Calculated properties

PBE+D3 run on Al₅GaSe₃S₃, 2D sheet (remark: doubtful) finished: EA = 3.55 eV
revPBE run on hexagonal Cd₄Ca₄As₃PCl₄ in P-6m2, No. 187 (remark: doubtful: it includes the strain energy of another functional's geometry) finished: CdCaAsCl–CdCaPCl mixing energy (P-6m2 endmembers as reference) = 0.062 meV atom⁻¹
PBE+D3 run on monoclinic Bi₃SbTe₆ in Pm, No. 6 finished: enthalpy of formation = -0.23 eV per atom
HSE03 run on α-GeS finished: calculated electronic band gap = 1.49 eV; vs experimental value: band gap = 1.69 eV (orthorhombic layered, 80 K, optical absorption)
DFT-PBE run on Co3Ru in Pm-3m finished: density = 10.09 g cm⁻³, ⟨d_NN⟩ = 2.528 angstrom, a-axis lattice constant = 3.576 angstrom, average bond length from Co to its 12 closest atoms = 2.528 angstrom, average bond length from Ru to its 12 closest atoms = 2.528 angstrom
DFT-r2SCAN run on TiMoP2 in Imm2, (010) surface, 4.9 Å film finished: work function φ = 4.45 eV
DFT (LDA) run on 4H-SnS₂ in P6₃mc, No. 186, 2D sheet, number of layers: 1 finished: E_vac − E_VBM = 6.93 eV; vs experimental value: SnS2 (P-3m1): ionisation energy = 6.44 eV (single crystal, 300 K, slight surface contamination, possible band bending, XPS)
PET-OMat-S (machine-learned potential) run on β-Si₃N₄, (0001) surface plane, 7.3 Å slab finished: specific surface energy = 2.72 J/m2; vs experimental value: Si3N4 (phase not stated): mean surface energy = 1.8 J/m² (powder, clean, not oxidised)
DFT-PBEsol run on monoclinic GaAl₃As₂SbP in Pm, No. 6, Mg-on-Ga substitution (Mg_Ga), 1/4 substitution finished: calculated HOMO-LUMO gap = 0.000 eV
PBEsol+D3(BJ) run on rhombohedral K₄SeTe in R-3m, No. 166, (11-20) surface plane, 5.6 Å slab finished: calculated electronic band gap = 1.91 eV
DFT-r2SCAN run on monoclinic Sn₂Pb₃SSe₄ in Cm, No. 8, In-on-Pb substitution (In_Pb) (site 1 of 3), x_In = 11.1% finished: calculated HOMO-LUMO gap = 0.000 eV
DFT-PBE run on trigonal Al₂PAs in P3m1, No. 156, (11-20) surface plane, 4.0 Å slab finished: E_vac − E_VBM = 5.81 eV
PW91 run on trigonal Cs₃Sb₂Br₉ finished: calculated electronic band gap = 2.06 eV; vs experimental value: optical gap = 2.3 eV (powder)
PET-OMat-S (machine-learned potential) run on In3Al2GaN6 in C2/m finished: enthalpy of formation = -0.19 eV per atom
DFT-r2SCAN run on orthorhombic CoPtSi₂ in Pmc2₁, No. 26, (010) surface plane, 5.9 Å slab finished: mean density of states in a window of roughly ±0.2 eV centred on E_F = 0.446 states/eV per atom
DFT-r2SCAN run on rock-salt ZnO in Fm-3m, (001) surface, 12.8 Å film finished: EA = 3.87 eV; vs experimental value: ZnO (wurtzite, P63mc): electron affinity = 4.35 eV
DFT-r2SCAN run on monoclinic W₆C₅ in C2/m, No. 12, (110) surface plane, 13.1 Å slab finished: mean density of states in a window of roughly ±0.2 eV centred on E_F = 0.358 states/eV per atom
PET-OMAD-S (machine-learned potential) run on rhombohedral Ca₂N in R-3m, No. 166 finished: V/N = 24.8 Å³/atom; vs experimental value: volume = 24.02 Å³/atom (298 K, diffraction)
DFT-PBE run on monoclinic LaYNb₂O₈ in C2, No. 5, neutral vacant Nb site (Va_Nb) (site 2 of 2), periodic cell with 24 atoms finished: net spin magnetic moment per cell = 1 μB, largest local magnetic moment (spin contribution) = 0.345 μB
DFT-PBEsol run on tetragonal BaCu₂As₂ in I4/mmm, No. 139, (101) surface plane, 7.9 Å slab finished: mean density of states in a window of roughly ±0.2 eV centred on E_F = 0.471 states/eV per atom
DFT-PBEsol run on orthorhombic WMoC in P2₁2₁2, No. 18 finished: enthalpy of formation = -0.16 eV per atom
RPBE run on HfTaSi4 in F222 finished: mean density of states in a window of roughly ±0.4 eV centred on E_F = 0.247 states/eV per atom
DFT-PBEsol run on CoCu in P-6m2, (11-20) surface, 6.1 Å film finished: ⟨d_NN⟩ = 2.358 angstrom, distance between the top and bottom atomic planes of the slab = 4.895 angstrom, shortest interatomic distance d_min = 2.281 angstrom
DFT-PBEsol run on L10 NiPt (remark: doubtful) finished: net magnetic moment μ = 0.47 μ_B/atom; vs experimental value: NiPt (disordered, Fm-3m): saturation moment per atom = 0.25 μB (disordered, vibrating sample magnetometer)